First-principles data

[PBE+U] tetragonal NaSbVO4 (space group P4322, tetragonal): largest local magnetic moment (spin contribution) = 1.890 μ_B
[GGA-PBEsol] ZrO2 (space group Pnma): B_0 = 118 GPa; vs experiment: ZrO2 (phase not stated): bulk modulus = 212 GPa
[GGA-PBEsol] orthorhombic ScPb2NbO6 (space group Amm2, orthorhombic) (remark: doubtful: it includes the strain energy of another functional's geometry): formation energy from the elements = -2.41 eV per atom
[GW (G0W0 from PBE)] hexagonal boron nitride (space group P-6m2, hexagonal): theoretical band gap = 5.95 eV; vs experiment: optical gap = 6.04 eV (deep-UV cryogenic micro-photoluminescence of the exciton)
[MACE-MPA-0 (machine-learned potential)] ZrMo3N4 (space group P2/m): frequency of the lowest Γ-point optical mode (negative values denote imaginary frequencies) = -106.8 cm-1
[GGA-PBE] orthorhombic ZrSi2O6 (space group C222, orthorhombic): effective mass of electrons = 0.65 mₑ
[GGA-PBEsol] orthorhombic CaCdS2O8 (space group Amm2, orthorhombic), +1.2% axial strain in the [100] direction (remark: doubtful): directionally averaged hole effective mass (harmonic mean) = 3.402 mₑ
[HSE] CdHgTe2 (space group P3m1), -1% biaxial strain in the (0001) plane: theoretical band gap = 0.42 eV
[PET-MAD-S 1.6 (machine-learned potential)] trigonal AuScSe2 (space group P3m1, trigonal) (remark: without LO-TO splitting): ω_max(Γ) = 293 cm-1
[GGA-PBE] orthorhombic PdNiSn8 (space group C222, orthorhombic): formation energy from the elements = -0.11 eV per atom
[GGA-PBE] rhombohedral Pb2HfZrO6 (space group R3m, rhombohedral), at p = 3 GPa: volume = 14.5 Å³ per atom
[DFT-LDA] ScInN2 (space group R-3m): frequency of the lowest Γ-point optical mode (negative values denote imaginary frequencies) = 142.8 cm-1
[GGA-PBEsol] orthorhombic niobia (space group Pmmn, orthorhombic), under biaxial strain of -3% in the (010) plane: cell length a = 3.703 angstrom, b = 13.25 angstrom, unit cell dimension c = 3.825 angstrom, density = 4.705 g/cm3, mean nearest-neighbour (NN) spacing = 1.869 angstrom, distance from oxygen to the closest atom in its first coordination shell = 1.823 angstrom; vs experiment: unstrained Nb2O5 (monoclinic): density = 4.6 g/cm³
[PET-OMAD-S (machine-learned potential)] tetragonal HfTaC2 (space group P4/mmm, tetragonal): frequency of the lowest Γ-point optical mode (negative values denote imaginary frequencies) = 152.3 cm-1
[PET-OMat-S (machine-learned potential)] trigonal TaMo2N3 (space group P-3m1, trigonal), at p = 3 GPa: volume = 10.3 Å³ per atom
[r²SCAN] tetragonal TaNb2W4Al (space group P4/mmm, tetragonal), +3.6% (110) biaxial strain, out-of-plane dimension fixed: mean nearest-neighbour (NN) spacing = 2.835 angstrom, distance from aluminum to the closest atom in its first coordination shell = 2.883 angstrom, d_max from Al to its first coordination shell = 2.883 angstrom